Calculations on the (001) facet of Al2Cr [I41/amd] (film 11.5 angstroms in thickness) with HISS yield a net spin moment of 1.22 μ_B/atom.

With DFT (r2SCAN), we obtain for a neutral aluminum-on-copper antisite defect (site 2 of 4) in Ag2AlCu2 [P3m1] (40-atom supercell) an average outward movement of the atoms coordinating the defect site of 0.031 Å and a maximum host-atom displacement of 0.079 Å.

Calculations on indium replacing lead in scrutinyite (lead(IV) oxide) (1 in every 8 substituted) with DFT (r2SCAN) yield a calculated E_LUMO − E_HOMO of 0.000 eV.

With LAK, we obtain for a neutral Te-on-Ga antisite in In2GaTe3 [P-3m1] (24-atom cell, from the pure elements) (remark: doubtful: it includes the strain energy of another functional's geometry) a formation energy of 1.16 eV.

Calculations on Mo3Nb2W2 [C2/m] with HSE03+SOC yield a calculated VBM–CBM gap of 0.00 eV.

Calculations on In4TaTi5 [P4/mmm] with PET-OMat-S (machine-learned potential) yield a formation energy from the elements of -0.11 eV atom⁻¹.

With r2SCAN-L, we obtain for HfPd2PtTe8 [P3m1] a density of electronic states g(E) within roughly 0.4 eV on either side of the Fermi level of 0.405 states/eV per atom.

Calculations on the neutral niobium vacancy (next to 4 Nb and 12 V) in Nb3V8Zr [P3m1] (36-atom supercell) with DFT (r2SCAN) yield a density of electronic states g(E) within roughly 0.4 eV on either side of the Fermi level of 1.237 states/eV per atom.

With vdW-DF-C09, we obtain for Ca8PN4 [F-43m] (remark: doubtful: it includes the strain energy of another functional's geometry) a formation energy from the elements of -1.11 eV atom⁻¹.

With r2SCAN+rVV10, we obtain for the (10-10) facet of magnesium cyanamide (MgCN2) [R-3m] (film 4.7 angstroms in thickness) a surface energy γ of 1.73 J/m².

Calculations on cobalt replacing palladium in AgPd2Zn [Fm-3m] (1 in every 16 substituted) with hybrid DFT (HSE06) (remark: doubtful: the run may have ended in a false, metastable or unconverged electronic or spin state) yield a density of electronic states g(E) within roughly 0.4 eV on either side of the Fermi level of 0.256 states/eV per atom, a spin polarisation of the electronic states near the Fermi level of -13.34 %, a M_tot per cell of 2.792 Bohr magnetons and a largest local spin magnetic moment μ_spin of 2.615 Bohr magnetons.

With DFT (r2SCAN), we obtain for cobalt replacing nickel (8-fold site) in CaCu5-type Ni5Yb (1 in every 30 substituted) (remark: 4f moments left out) a density of electronic states g(E) within roughly 0.4 eV on either side of the Fermi level of 0.994 states/eV per atom, a spin polarisation of the electronic states near the Fermi level of -62.66 %, a M_tot per cell of 15.96 Bohr magnetons and a largest local spin magnetic moment μ_spin of 1.930 Bohr magnetons.

Calculations on nickel replacing copper (site 1 of 2) in luzonite AsCu3S4 (1 in every 15 substituted) with DFT (r2SCAN) yield a substitution energy of 0.28 eV.

Calculations on the (100) facet of CoNb8 [I4/mmm] (film 4.8 angstroms in thickness) with PET-OMat-S (machine-learned potential) yield a surface energy γ of 2.30 J/m².

With DFT (PBEsol), we obtain for AuMg4Zn3 [R-3m] an incompressibility of 63 GPa.

With vdW-DF-C09, we obtain for Cr substituting for Cu (site 1 of 2) in Cu3Nb2O8 [P-1] (1 in 6) (remark: not the ground state; doubtful: the moment doesn't fit the electron count, so bands are partly filled on this k-mesh) a calculated largest energy gap near the Fermi level of 0.691 eV and a calculated E_LUMO − E_HOMO of 0.000 eV. Measurements on Cu3Nb2O8 (P-1) find a band gap of 2.5 eV (film, 145 nm, 295 K, UV-vis absorption edge).

Calculations on a neutral titanium-on-copper antisite defect in copper titanate (CuTiO3) [P-1] (30-atom simulation cell, with respect to the elemental phases) with DFT (r2SCAN) yield a formation energy of -6.06 eV.

Calculations on the (10-11) facet of Br3InSn [R-3] (film 12.8 angstroms in thickness) with DFT (PBEsol) yield an E_vac − E_VBM of 5.30 eV.

With PET-OMat-S (machine-learned potential), we obtain for MgPb3Sn2Se6 [P3m1] a formation energy from the elements of -0.62 eV atom⁻¹.

Calculations on P substituting for O (site 2 of 2) in Y3ScO6 [R-3] (1 in 24) with DFT (r2SCAN) yield a substitution energy of 6.98 eV.

With HSEsol, we obtain for CrCuF4Mn2O4 [Immm] (remark: doubtful: it includes the strain energy of another functional's geometry) a ΔH_mix relative to CuMnO2F2 (Cmmm) and CrMnO2F2 (Cmmm) of 14.44 meV per atom.

Calculations on nickel replacing cobalt in CoCr2GaO6 [R3] (doped with 25% nickel) with optB86b-vdW+SOC yield a M_tot per cell of 24.99 Bohr magnetons, a largest local spin magnetic moment μ_spin of 2.771 Bohr magnetons and a largest magnitude of the atomic orbital moment μL of 0.108 Bohr magnetons.

With hybrid DFT (HSE06), we obtain for Si2GeSn [P-3m1] a calculated largest energy gap near the Fermi level of 0.459 eV and a calculated E_LUMO − E_HOMO of 0.459 eV.

With DFT (LDA), we obtain for a neutral N vacancy in Ti4SnBiN2 [P-6m2] (32-atom cell, from the pure elements) (remark: doubtful: it includes the strain energy of another functional's geometry) a formation energy of 5.32 eV.